compound & space group & case & method & remark & E_vac − E_VBM [eV] & measured \\
\hline
Am1 Cl3 (0001) surface & P63/m & slab thickness = 4.1 Å & r²SCAN & - & 6.54 & - \\
NdBr3 & Cmcm & sheet, 2 layers & r2SCAN+D3(BJ) & - & 7.09 & - \\
Ba1 Cd2 Cs2 Te4 (010) surface & C2/m & slab thickness = 4.7 Å & r²SCAN & - & 4.40 & - \\
Mg2Ga2S2Se3 & - & sheet & r²SCAN & - & 5.14 & - \\
Ag1 Br1 H3 N1 (010) surface & P21/m & slab thickness = 5.9 Å & HISS & - & 6.35 & - \\
Bi2S3 & R-3c & (0001) surface, 9.3 Å film & LDA & - & 4.93 & - \\
Al2Se3 & Imm2 & (110) surface, 10.9 Å film & HSE06 & - & 6.92 & - \\
Pt1 S1 Se3 V1 & Cm & free-standing 2D crystal, 2 monolayers & r2SCAN+D3(BJ) & doubtful & 5.29 & - \\
Al1 Ga1 S1 Se2 (010) surface & Cc & slab thickness = 5.7 Å & r²SCAN & - & 6.18 & - \\
Cd3 S2 Se2 Zn1 (010) surface & Amm2 & slab thickness = 5.3 Å & r²SCAN & - & 5.09 & - \\
Rb2NiSb2 & Cmcm & (100) surface, 7.3 Å film & r2SCAN+rVV10 & - & 2.40 & - \\
Cu2InAlSe4 & I-42m & (100) surface, 8.5 Å film & r²SCAN & - & 4.95 & - \\
Hf1 S8 Ti1 Zr2 & - & neutral sulfur vacancy defect (site 8 of 8) in a sheet, 36 atoms/cell & r²SCAN & doubtful & 5.25 & - \\
CaMgP2Se6 & R3 & sheet, 1 layer & rVV10 & - & 6.26 & - \\
Mg1 O3 Ti1 (100) surface & P-1 & slab thickness = 20.1 Å & PBEsol & - & 5.61 & - \\
Ga1 O4 Ta1 (110) surface & I41md & slab thickness = 11.6 Å & r2SCAN+D3(BJ)-ATM & - & 8.39 & - \\
In1 N3 Sc2 (001) surface & Cmcm & slab thickness = 9.1 Å & HSEsol & - & 4.63 & - \\
Li2 O1 & - & film with its surfaces parallel to the (311) planes, ~14 Å thick, outermost Li replaced by Ag & r²SCAN & - & 4.71 & - \\
K1 Sc1 Se2 (11-20) surface & R3m & slab thickness = 9.8 Å & HSE12s & - & 4.86 & - \\
Al6 As5 P1 (010) surface & Cm & slab thickness = 6.0 Å & LDA & - & 5.62 & - \\
Cd1 F1 H1 O1 (100) surface & Pmn21 & slab thickness = 12.1 Å & HSE12s & - & 7.66 & - \\
In5 N3 P2 (11-20) surface & R3m & slab thickness = 7.5 Å & r2SCAN+D3(BJ)-ATM & - & 5.36 & - \\
Ag2SeO4 & Fddd & (001) surface, 9.4 Å film & BLYP+D3(BJ) & - & 6.08 & - \\
CoC4N2H4Cl2 & - & free-standing 2D crystal & HSEsol & - & 6.47 & - \\
O4 Sn1 Zr1 (100) surface & I-4m2 & slab thickness = 4.0 Å & PBEsol & - & 7.78 & - \\
Ga6 P5 Sb1 (010) surface & Cm & slab thickness = 11.7 Å & HISS & - & 5.39 & - \\
wurtzite MnTe & P63mc & (11-20) surface, 4.4 Å film & optB86b-vdW & not the ground state & 4.84 & MnTe (P63mc): ionisation energy 5 eV (film, UPS work function plus XPS valence-band maximum) \\
Tl2O2ClBr & Pmm2 & sheet, 2 layers & MS1 & doubtful & 7.58 & - \\
Cd1 Cl6 Rb2 Sn1 (10-10) surface & R-3 & slab thickness = 8.7 Å & r²SCAN & - & 6.51 & - \\
Cs2GeBr6 & Fm-3m & (110) surface, 15.1 Å film & HISS+SOC & - & 7.50 & - \\
Pt1 S1 Se3 Zr1 & - & tin-for-zirconium substitution in a sheet, sublattice concentration 1/6 & HISS+SOC & doubtful & 6.23 & - \\
Cl6 Cs1 Sn1 Y1 (11-20) surface & P312 & slab thickness = 3.6 Å & HSE12s & - & 7.06 & - \\